Within r2SCAN, Zr3Pt2 (space group I4/mmm) is found to have a formation energy from the elements of -0.83 eV/atom. tetragonal Cu3Se2 (space group P-42_1m, #113) was studied in r2SCAN+rVV10, where its mean atomic volume equals 17.1 Å³ per atom. In the lab, it shows a volume of 17.56 Å³/atom (diffraction). Within HSE06, triclinic PO (phosphorus monoxide) (space group P-1, #2) is found to have a calculated min. direct gap of 1.40 eV. orthorhombic Mo2SrO6 (space group Pmma, #51) was studied in r2SCAN (remark: the magnetic order is undecided), where its maximum on-site magnetic moment equals 0.58 μB and its net magnetization equals 0.17 T.